## Al3Ru3Ta2 (Pmmm)
PBE results
V/N: 15.2 Å3/atom

## MoVN2 (P-3m1), P-3m1 ordered phase, 12% dissimilar pairs
PBEsol results
V/N: 9.1 Å3/atom

## rutile HfO2
r2SCAN results
frequency of the lowest Γ-point optical mode (negative values denote imaginary frequencies): 96.45 1/cm

## orthorhombic BaSi2
PBE results
V/N: 29.5 Å3/atom
measured: volume 29.03 Å³/atom (diffraction)

## GaAuMg (I-4m2)
PBEsol results
density of electronic states g(E) within roughly 0.2 eV on either side of the Fermi level: 0.382 states/eV per atom
Fermi velocity averaged over the Fermi surface: 12.15 10⁵ m/s

## AlGa2BAs4 (Pm)
PBEsol0 results
theoretical minimum vertical band gap: 2.003 eV

## Ga4Tl4SSe7 (P3m1)
r²SCAN+D3(BJ) results
V/N: 27.2 Å3/atom

## NbLuO4 (P-4m2), at 7.5 gigapascals
r2SCAN results
a-axis length: 3.518 Å
c: 5.239 Å
crystallographic density Dx: 8.498 g/cm³
average nearest-neighbor distance ⟨dNN⟩: 2.065 Å
shortest center-to-vertex distance in the O coordination polyhedron: 2.003 Å
maximum distance from O to its first-shell neighbors: 2.531 Å

## TiSrO2 (R3m)
vdW-DF-C09 results
density of electronic states g(E) within roughly 0.2 eV on either side of the Fermi level: 0.614 states/eV per atom
Fermi velocity averaged over the Fermi surface: 2.370 10⁵ m/s
spin polarization P close to the Fermi level: -15.93 %
largest on-site spin moment: 0.454 μ_B

## Sn2KBr5 (I4/mcm)
r2SCAN results
remark: doubtful
electron effective mass m*: 0.40 m0

## Zn2Cd2S3Se (P3m1), +1.5% axial strain in the [0001] direction
MACE-MPA-0 (machine-learned potential) results
E_strained − E_unstrained: 1.427 meV atom⁻¹
stress along the uniaxial loading direction (positive for tension): 1.274 GPa

## Mg4SSeTe2 (Pm)
PBE results
remark: doubtful
directional harmonic mean hole mass ⟨1/mh*⟩⁻¹: 0.442 m0

## L12 AlPt3
CHGNet 0.3.0 (machine-learned potential) results
remark: without LO-TO splitting
highest phonon wavenumber at q = 0 (without LO–TO splitting): 194 1/cm

## ordered In0.5Ga0.5Bi (P4/mmm)
LDA results
density of electronic states g(E) within roughly 0.2 eV on either side of the Fermi level: 0.515 states/eV per atom
Fermi velocity averaged over the Fermi surface: 9.857 10⁵ m/s

## Ca4PBiO (I4mm), (100) in-plane biaxial strain of +1%
PET-MAD-S 1.6 (machine-learned potential) results
frequency of the lowest Γ-point optical mode (negative values denote imaginary frequencies): 79.47 1/cm

## InAgCoCe2 (Pmc2_1), (100) in-plane biaxial strain of +2%
PBE results
magnetic moment: 0.06 μ_B/atom